1. B2 CoGa (space group Pm-3m, cubic): r²SCAN+SOC volume 11.5 Å³/atom; vs experiment: volume = 11.92 Å³/atom (diffraction)